crystal  symmetry  system  functional  remark  result  experimental value
CaMgCu  P4/nmm  -  DFT (r2SCAN)  -  cell length a 4.269 Å; c 7.592 Å; ρ 3.070 g/cm^3; mean NN distance 2.883 Å; shortest interatomic distance d_min 2.742 Å  -
CuSrGe  P4/nmm  V_{Cu}^0, 24-atom supercell  DFT (r2SCAN)  -  average DOS within approximately ±0.4 eV of the Fermi level 0.538 states/eV per atom  -
Y3La2  R-3m  (11-20) surface, 5.4 Å slab  HSE12  -  average DOS within approximately ±0.2 eV of the Fermi level 1.001 states/eV per atom  -
Ta2La3N6  I4/mmm  (101) surface, 7.9 Å slab  optB88-vdW  -  average DOS within approximately ±0.2 eV of the Fermi level 0.178 states/eV per atom  -
Zr2HfCa3N6  C2/m  (100) surface, 14.1 Å slab  HSEsol  -  calculated electronic band gap 1.47 eV  -
CoCu2Ba2O2S2  I4/mmm  -  DFT-PBEsol  -  cell length a 3.851 Å; c 19.80 Å; ρ 6.298 g/cm^3; mean NN distance 2.294 Å; average distance d_avg from S to the 4 nearest atoms 2.360 Å  a = 4.064, c = 18.887 Å (298 K, time-of-flight neutron powder diffraction)
Pd3V  P6_3/mmc  (0001) surface, 4.4 Å slab  DFT (r2SCAN)  -  surface energy 1.61 J m-2  -
ZnLi4N2  R-3m  (11-20) surface, 9.0 Å slab  DFT (r2SCAN)  -  E_vac − E_VBM 4.02 eV  -
Sb2S2Te  R-3m  2D form, 1-layer  rMS-RPBEl  doubtful: it includes the strain energy of another functional's geometry  E_f -0.08 eV atom⁻¹  -
Zn6TiSc2  P6/mmm  (10-10) surface, 19.2 Å slab  optB88-vdW  -  average DOS within approximately ±0.2 eV of the Fermi level 0.826 states/eV per atom; near-EF spin polarization -2.54 %; maximum local spin moment 0.616 Bohr magnetons  -
AlNiCoFe  F-43m  Ni_{Fe}^0, 32-atom supercell, elemental reference states  DFT-PBEsol  -  ΔEf -0.14 eV  -
NiPtFe4  Pmmm  (110) surface, 8.3 Å slab  hybrid DFT (HSE06)  -  net magnetic moment μ 2.29 μB/atom  -
IrPt3  P4/nmm  (100) surface, 8.2 Å film  DFT (r2SCAN)  -  workfunction 5.31 eV  -
BiInRh  F-43m  -  MACE-MPA-0 (machine-learned potential)  -  lowest zone-centre optic mode frequency (negative when imaginary) 97.49 1/cm  -
ZnAu3Y4  P4/mmm  -  PET-OMat-S (machine-learned potential)  -  E_f -0.76 eV atom⁻¹  -
GaCdSbSe  R3m  (11-20) surface, 15.1 Å slab  hybrid DFT (HSE06)  -  E_vac − E_VBM 5.34 eV  -
NbTaSnO6  Cm  -  mBEEF  -  calculated electronic band gap 2.54 eV  -
AlCo2Si2  P-3m1  Ni_{Co}, site fraction 1/18  DFT (r2SCAN)  -  cell length a 3.897 Å; c 4.582 Å; doped-site bond distance d_avg, averaged over the 11 nearest neighbours 2.474 Å; lattice volume change on a per-atom basis 0.164 %  -
Zr4VCN4  P1  neutral N vacancy (site 4 of 4), 30-atom cell  DFT (r2SCAN)  -  mean radial shift ⟨Δr⟩ of the defect's first neighbours (negative if inward) 0.052 Å; maximum displacement of a host atom from its unrelaxed position 0.073 Å  -
tetragonal SrTiO3  I4/mcm  C substituting for O (4-fold site), 1 in 24  hybrid DFT (HSE06)  -  calculated largest energy gap near the Fermi level 2.288 eV; calculated E_LUMO − E_HOMO 2.288 eV; total spin moment ms of the cell 2 Bohr magnetons; maximum local spin moment 1.082 Bohr magnetons  undoped SrTiO3 (perovskite, I4/mcm): band gap = 3.22 eV (single crystal, 8 K, photoluminescence)
InSiTe3  -  2D form  HSEsol  -  calculated largest energy gap near the Fermi level 1.448 eV; calculated E_LUMO − E_HOMO 1.448 eV  -
HgCaI2  R-3m  (11-20) surface, 6.6 Å slab  N12  -  E_vac − E_VBM 5.57 eV  -
GeI2 (germanium diiodide)  P6_3mc  Ga_{Ge}, site fraction 1/8  r2SCAN+rVV10  -  cell length a 4.212 Å; c 13.82 Å; doped-site bond distance d_avg, averaged over the 6 nearest neighbours 2.975 Å; lattice volume change on a per-atom basis -0.444 %  -
Ni2TiSi2  P4/nmm  (100) surface, 3.6 Å slab  DFT-PBEsol  -  workfunction 4.68 eV  -